{"compound": "MnAg", "space_group": "R-3m", "method": "PBEsol", "remark": "not the ground state", "net moment [μB/atom]": 1.87}
{"compound": "Zn2CrGaO5", "space_group": "P63/mmc", "method": "PBE+U", "net moment [μB/atom]": 0.33}
{"compound": "MnCo", "space_group": "Pm-3m", "method": "optB86b-vdW", "net moment [μB/atom]": 2.00}
{"compound": "goethite (HFeO2)", "space_group": "Pnma", "system": "+1.5% uniaxial strain along [100]", "method": "WC", "net moment [μB/atom]": 0.00}
{"compound": "Ni2HfTiO6", "space_group": "R3", "method": "r2SCAN", "net moment [μB/atom]": 0.40}
{"compound": "FePd", "space_group": "R-3m", "method": "r²SCAN+rVV10", "net moment [μB/atom]": 1.64, "measured": "Fe0.5Pd0.5 (alloy, Fm-3m): saturation moment per atom 1.604 μB"}
{"compound": "Co6GeSi2", "space_group": "P-62m", "method": "PBE", "net moment [μB/atom]": 0.58}
{"compound": "PbCrGeO5", "space_group": "C2/c", "method": "PBE+U", "net moment [μB/atom]": 0.25}
{"compound": "NiCoO2", "space_group": "R-3m", "system": "at the lattice parameters of PtCoO2", "method": "PBE", "net moment [μB/atom]": 0.15}
{"compound": "CoMnAs2", "space_group": "Pmn21", "system": "P = 4 GPa", "method": "PBE", "net moment [μB/atom]": 0.26}
{"compound": "MnAs2O6", "space_group": "P-31m", "system": "-2.4% uniaxial strain along [11-20]", "method": "r²SCAN+rVV10", "net moment [μB/atom]": 0.56}
{"compound": "AgCuMn2Sb2", "space_group": "P-4m2", "system": "+1.5% biaxial strain in the (001) plane", "method": "PBEsol", "net moment [μB/atom]": 0.00}
{"compound": "NiAs-type CrTe", "space_group": "P63/mmc", "system": "-1% biaxial strain parallel to (0001)", "method": "PBE", "remark": "not the ground state", "net moment [μB/atom]": 0.00, "measured": "unstrained CrTe (P63/mmc): saturation moment per atom 1.25 μB (0 K)"}
{"compound": "Fe2CoPd", "space_group": "P-6m2", "method": "vdW-DF", "net moment [μB/atom]": 1.83}
{"compound": "ScCuMn3O8", "space_group": "P63mc", "method": "r2SCAN", "net moment [μB/atom]": 0.69}
{"compound": "BiRuO3", "space_group": "Pm-3m", "method": "PBE", "net moment [μB/atom]": 0.19}
{"compound": "Sb2TiAlO6", "space_group": "Pmm2", "system": "P = 5 GPa", "method": "PBE", "remark": "doubtful: it relaxed to a cell whose proportions differ from the given one's by over 8%", "net moment [μB/atom]": 0.04}
{"compound": "Cu6V2O7", "space_group": "P21/c", "method": "PBE+U", "net moment [μB/atom]": 0.13}
{"compound": "YCo4Ni", "space_group": "P-6m2", "system": "+4.5% [11-20]/[0001] shear strain", "method": "PBE", "net moment [μB/atom]": 0.98}
{"compound": "FeRuNi2", "space_group": "Fm-3m", "method": "LDA", "remark": "not the ground state; doubtful", "net moment [μB/atom]": 0.34}
{"compound": "Cs2AuMnCl6", "space_group": "P-3m1", "system": "P = 6 GPa", "method": "RPBE", "net moment [μB/atom]": 0.39}
{"compound": "Rb2FeNiF6", "space_group": "R3m", "method": "r2SCAN", "net moment [μB/atom]": 0.20}
{"compound": "D03 Fe3Ga", "space_group": "Fm-3m", "method": "PBEsol", "net moment [μB/atom]": 1.54}
{"compound": "BaCr7O12", "space_group": "Im-3", "method": "PBE+U", "net moment [μB/atom]": 1.00}
{"compound": "IrCo2", "space_group": "P3m1", "system": "+1% strain applied along the [1-100] axis", "method": "PBE", "net moment [μB/atom]": 0.00}
{"compound": "Ta7Co6C8", "space_group": "P6/m", "method": "PBE", "net moment [μB/atom]": 0.00}
{"compound": "CuV2Se4", "space_group": "Fd-3m", "method": "PBEsol", "net moment [μB/atom]": 0.43}
{"compound": "NiCu", "space_group": "P4/mmm", "system": "on the lattice of AuCu", "method": "MS2", "net moment [μB/atom]": 0.43}
{"compound": "VTaSe4", "space_group": "P-6m2", "system": "opposite spins on successive (0001) layers", "method": "PBE+D3(BJ)", "net moment [μB/atom]": 0.00}
{"compound": "FePdNi6", "space_group": "P4/mmm", "method": "PBEsol", "net moment [μB/atom]": 0.83}
{"compound": "Ba7FePt2O12", "space_group": "R32", "method": "r2SCAN", "net moment [μB/atom]": 0.18}
{"compound": "Mn2AsCl", "space_group": "P4mm", "system": "+1.2% biaxial strain parallel to (001)", "method": "PBE", "net moment [μB/atom]": 0.00}